Within PET-OMAD-S (machine-learned potential), Nb2Si3C5 (space group R3m, no. 160) is found to have a stiffness matrix element C44 of 21.98 GPa and a Hill-averaged Poisson ratio of 0.356.

delafossite AgInO2 (+2.4% uniaxial deformation along [1-100]) was studied in HSEsol, where its volume equals 15 Å^3/atom. Measurements on unstrained AgInO2 (R-3m) find a volume of 14.63 Å³/atom (diffraction).

ordered In0.5Ga0.5Br3 (space group C2, no. 5) was studied in HSE06+D3(BJ) (remark: without LO-TO splitting), where its highest optical phonon frequency at Γ equals 226 cm⁻¹.

Within PET-OMAD-S (machine-learned potential), CaAg3Si2 (space group Cmmm, no. 65) is found to have a lowest zone-center optical phonon frequency (negative if imaginary) of 53.64 cm⁻¹.